First-principles data

## Ca2SnSiP4 (I-4)
WC results
orientationally averaged effective hole mass (harmonic average): 0.435 mₑ

## Sr2CaSe3 (Cmcm, No. 63)
GGA-PBEsol results
mean atomic volume: 28.5 Å³ per atom

## V3PdCu (I4mm, No. 107), biaxial ε∥ = -1.5%, (001) plane
r²SCAN results
unit-cell edge length a: 2.977 angstrom
lattice constant c: 14.76 angstrom
crystallographic density Dx: 8.200 g/cm^3
mean nearest-neighbour distance: 2.552 angstrom
smallest first-neighbour distance of vanadium: 2.525 angstrom
maximum first-shell bond length around vanadium: 3.115 angstrom

## InAlS3 (R3c, No. 161), biaxial ε∥ = -1%, (0001) plane
GGA-PBEsol results
εs: 17.6

## Ga2AlB2P5 (R3m, No. 160), at the lattice parameters of Ga2AlB2As5
HSE06 results
calculated smallest valence-to-conduction band gap at the same k-point: 1.426 eV

## Co5Cu4Ge2Sb (P3m1, No. 156)
PET-OMat-S (machine-learned potential) results
lowest q = 0 optical phonon frequency ν_opt (minus sign if imaginary): 47.18 cm⁻¹

## HfH4 (C2/c), at 2 GPa
LDA results
N(E) within ~0.2 eV of EF: 0.064 states/eV per atom

## Hf6VCrMn8 (I4/mmm, No. 139)
GGA-PBEsol results
remark: doubtful
net magnetization: 0.17 μB per atom

## C6H3I2NTe3 (P-1, No. 2)
r2SCAN+D3(BJ) results
crystallographic density Dx: 4.101 g/cm^3
mean nearest-neighbour distance: 1.539 angstrom
unit-cell edge length a: 7.525 angstrom
unit-cell edge length b: 9.061 angstrom
lattice constant c: 9.644 angstrom
avg. 1NN shell distance (Te site): 1.979 angstrom

## TaV2C2 (Immm)
PET-MAD-S 1.6 (machine-learned potential) results
mean atomic volume: 11.3 Å³ per atom

## LaCuOS (lanthanum copper oxysulfide) (P4/nmm, No. 129)
r²SCAN results
calculated smallest valence-to-conduction band gap at the same k-point: 1.931 eV
experimental value: band gap = 3.1 eV (ZrCuSiAs type)

## Mn2B (dimanganese boride) (Fddd, No. 70)
WC results
N(E) within ~0.4 eV of EF: 0.976 states/eV per atom

## NaFeClBr3 (P1)
r²SCAN results
highest spin moment of any atom: 3.835 Bohr magnetons

## C10H6S2 (P-1, No. 2)
rVV10 results
conduction-band effective mass: 1.45 mₑ

## alpha-magnesium sesquicarbide, biaxial ε∥ = +1%, (001) plane
r²SCAN results
energy difference ΔE with respect to the unstrained lattice: 1.597 meV atom⁻¹
average in-plane stress (σxx + σyy)/2 (tensile > 0): 2.116 GPa

## C12H18Cd2Cl4N6S2 (P-1, No. 2)
LDA results
mean atomic volume: 11.0 Å³ per atom
experimental value: volume = 12.17 Å³/atom (150 K, diffraction)

## Fe2Ni9Pb (P4/mmm)
optB88-vdW results
remark: doubtful: it includes the strain energy of another functional's geometry
formation energy per atom: 0.02 eV/atom

## K3Ag3SbAs (R3m, No. 160), pressurized to 6 GPa
rVV10 results
mean atomic volume: 25.1 Å³ per atom

## beta-zinc pyrovanadate (C2/m, No. 12), biaxial ε∥ = -4.5%, (001) plane
LDA (VWN) results
calculated smallest valence-to-conduction band gap at the same k-point: 2.354 eV

## ScVNO (P4/mmm, No. 123), at the lattice parameters of LuVNO
TPSS results
highest spin moment of any atom: 2.256 Bohr magnetons

## TiSnPtS6 (P-31c, No. 163)
r2SCAN+rVV10 results
calculated smallest valence-to-conduction band gap at the same k-point: 0.991 eV

## Sn5Ge3O8 (P4mm, No. 99)
r²SCAN results
orientationally averaged effective hole mass (harmonic average): 2.940 mₑ

## Ti5Pt3 (P-4m2, No. 115)
GGA-PBEsol results
formation energy per atom: -0.83 eV/atom

## ZnCdGe2P3As (P1)
MACE-MPA-0 (machine-learned potential) results
incompressibility: 68 GPa